{"compound": "monoclinic Cu2In2S3Te", "space_group": "C2", "system": "Cd on the Cu site (CdCu), 1 in 8", "method": "r2SCAN", "a-axis lattice constant [Å]": 12.86, "length of lattice vector b [Å]": 5.763, "lattice constant c [Å]": 5.747, "average of the 4 shortest interatomic distances from the doping site [Å]": 2.626, "per-atom volume change ΔV/V_0 [%]": 2.946}
{"compound": "monoclinic GeBi4S7", "space_group": "Cm", "system": "As on the Bi site (AsBi) (site 2 of 4), 1 in 12", "method": "r2SCAN+rVV10", "a-axis lattice constant [Å]": 13.06, "length of lattice vector b [Å]": 3.955, "lattice constant c [Å]": 11.84, "average of the 6 shortest interatomic distances from the doping site [Å]": 2.744, "per-atom volume change ΔV/V_0 [%]": -0.495}
{"compound": "rhombohedral La6Ir2CoAu", "space_group": "R3", "system": "Mn on the Ir site (MnIr) (next to 1 Co and 6 La), 1 in 6", "method": "r2SCAN", "a-axis lattice constant [Å]": 7.236, "lattice constant c [Å]": 20.13, "average of the 7 shortest interatomic distances from the doping site [Å]": 3.094, "per-atom volume change ΔV/V_0 [%]": 0.217}
{"compound": "hexagonal Sc5Ge3", "space_group": "P63/mcm", "system": "Mo on the Sc site (MoSc) (8-fold site), 1 in 20", "method": "r2SCAN", "a-axis lattice constant [Å]": 7.935, "lattice constant c [Å]": 5.812, "average of the 8 shortest interatomic distances from the doping site [Å]": 2.783, "per-atom volume change ΔV/V_0 [%]": -1.848}
{"compound": "B2 NiMn", "space_group": "Pm-3m", "system": "Au substituting for Ni, 1 in 16", "method": "PBEsol", "a-axis lattice constant [Å]": 2.889, "average of the 8 shortest interatomic distances from the doping site [Å]": 2.586, "per-atom volume change ΔV/V_0 [%]": 2.093}
{"compound": "monoclinic AuAgC4N4", "space_group": "P2/c", "system": "Cu on the Ag site (CuAg), 1 in 4", "method": "r2SCAN", "a-axis lattice constant [Å]": 5.855, "length of lattice vector b [Å]": 5.316, "lattice constant c [Å]": 13.00, "average of the 4 shortest interatomic distances from the doping site [Å]": 1.947, "per-atom volume change ΔV/V_0 [%]": -2.662}
{"compound": "cubic LaRh3B", "space_group": "Pm-3m", "system": "Al on the B site (AlB), 12.5% Al", "method": "r2SCAN", "a-axis lattice constant [Å]": 4.298, "average of the 6 shortest interatomic distances from the doping site [Å]": 2.316, "per-atom volume change ΔV/V_0 [%]": 2.711}
{"compound": "tetragonal MgPt5Al2", "space_group": "I4/mmm", "method": "r2SCAN", "a-axis lattice constant [Å]": 4.031, "lattice constant c [Å]": 14.60, "crystal density [g cm⁻³]": 14.76, "mean nearest-neighbour distance [Å]": 2.643, "shortest interatomic distance d_min [Å]": 2.574}
{"compound": "monoclinic VSn2TaSe8", "space_group": "P2/m", "system": "Te on the Se site (Te(Se)) (next to 1 Sn and 2 Ta), 1 in 16", "method": "r2SCAN+D3(BJ)", "a-axis lattice constant [Å]": 6.671, "length of lattice vector b [Å]": 3.662, "lattice constant c [Å]": 12.10, "average of the 3 shortest interatomic distances from the doping site [Å]": 2.851, "per-atom volume change ΔV/V_0 [%]": 1.673}
{"compound": "tetragonal La2Pt3Al4Sn", "space_group": "P-4m2", "system": "Ge on the Sn site (GeSn), 1 in 4", "method": "r2SCAN", "a-axis lattice constant [Å]": 4.378, "lattice constant c [Å]": 10.55, "average of the 4 shortest interatomic distances from the doping site [Å]": 2.566, "per-atom volume change ΔV/V_0 [%]": -0.858}
{"compound": "tetragonal Zr2AgIn", "space_group": "P4/mmm", "method": "r2SCAN", "a-axis lattice constant [Å]": 3.138, "lattice constant c [Å]": 8.458}
{"compound": "tetragonal YFe2Ge2", "space_group": "I4/mmm", "method": "PBEsol", "a-axis lattice constant [Å]": 3.940, "lattice constant c [Å]": 9.967, "measured": "a = 3.966, c = 10.43 Å (polycrystal, powder X-ray diffraction)"}